First-principles data

## rhombohedral LuYSeF4 (space group R3m)
DFT (r2SCAN) results
formation energy: -3.8 eV/atom

## Fe2CoRuSb8 (space group P2/m)
DFT (r2SCAN) results
formation energy: 0.0 eV/atom

## monoclinic gadolinium oxyfluoride (GdOF) (space group Cm)
DFT (r2SCAN) results
formation energy: -3.9 eV/atom
observed: GdOF (R-3m): formation enthalpy -1201 kJ/mol (powder, 298 K, oxide melt drop solution calorimetry)

## orthorhombic BaMgSi (space group Pnma)
DFT (r2SCAN) results
formation energy: -0.4 eV/atom

## trigonal Sr2CaP2 (space group P3m1)
LAK results
formation energy: -1.2 eV/atom

## tetragonal ScNiC2 (space group P4/nmm)
DFT (PBE) results
formation energy: -0.3 eV/atom

## orthorhombic InTaS3I (space group Cmc21)
r2SCAN+rVV10 results
formation energy: -0.9 eV/atom

## MgAgP (space group F-43m)
DFT (r2SCAN) results
formation energy: -0.4 eV/atom

## trigonal V4S3Br2 (space group P-3m1)
r2SCAN+rVV10 results
formation energy: -1.2 eV/atom

## orthorhombic TmFeNi3B4 (space group Pmn21)
DFT (PBE) results
formation energy: -0.5 eV/atom

## orthorhombic Sr5(BO3)3Cl (space group C2221)
DFT (r2SCAN) results
formation energy: -3.1 eV/atom

## ScTa5Pt2 (space group P-4m2)
DFT (PBE) results
formation energy: -0.4 eV/atom

## KCuCl3 (space group C2/m)
r2SCAN+rVV10 results
formation energy: -1.3 eV/atom
observed: KCuCl3 (P21/c): formation enthalpy -667 kJ/mol (single crystal, 298.15 K)

## monoclinic RuSi4P4 (space group P21)
DFT (r2SCAN) results
formation energy: -0.3 eV/atom

## tetragonal RbAgO (space group I4/mmm)
DFT (PBEsol) results
formation energy: -0.8 eV/atom

## orthorhombic Zr6Ti7B16 (space group Immm)
DFT (r2SCAN) results
formation energy: -0.9 eV/atom

## monoclinic Na3FeOCl4 (space group P21/m)
r2SCAN+U results
formation energy: -1.8 eV/atom

## orthorhombic sodium borohydride (NaBH4) (space group Ama2)
DFT (r2SCAN) results
formation energy: -0.4 eV/atom
observed: NaBH4 (Fm-3m): formation enthalpy -188.6 kJ/mol (298 K)

## monoclinic KN(NH2) (space group C2/m)
DFT (r2SCAN) results
formation energy: -0.3 eV/atom

## monoclinic nickel oxide hydroxide (NiO(OH)) (space group C2/c)
DFT (r2SCAN) results
formation energy: -1.1 eV/atom
observed: NiO(OH) (phase not stated): formation enthalpy -391.2 kJ/mol, or -1.014 eV/atom (298 K)

## Zr6NiGa2 (space group P-62m)
DFT (r2SCAN) results
formation energy: -0.4 eV/atom

## cubic HfMn (space group Pm-3m)
DFT (r2SCAN) results
formation energy: 0.0 eV/atom

## trigonal NaCuMnS2 (space group P3m1)
DFT (PBE) results
formation energy: -0.7 eV/atom

## tetragonal In3Sb2As (space group I-4m2)
r2SCAN+rVV10 results
formation energy: -0.2 eV/atom

## monoclinic bismuth monobromide (BiBr) (space group C2/m)
vdW-DF-cx results
formation energy: -0.4 eV/atom

## tetragonal CsIBr (space group I4/mmm)
r2SCANh results
formation energy: -1.4 eV/atom

## simmonsite (Na2LiAlF6)
r2SCAN+rVV10 results
formation energy: -3.5 eV/atom

## Ir3Sn7 (space group Im-3m)
DFT (PBE) results
formation energy: -0.2 eV/atom

## rhombohedral Na2La2HgO5 (space group R-3m)
DFT (r2SCAN) results
formation energy: -2.4 eV/atom

## trigonal potassium hexafluorobismuthate (KBiF6) (space group P312)
PBE0 results
formation energy: -2.3 eV/atom

## monoclinic K2AgCuCl6 (space group P21/c)
r2SCAN+rVV10 results
formation energy: -1.4 eV/atom

## rhombohedral Y4Zr3O12 (space group R3)
DFT (r2SCAN) results
formation energy: -3.8 eV/atom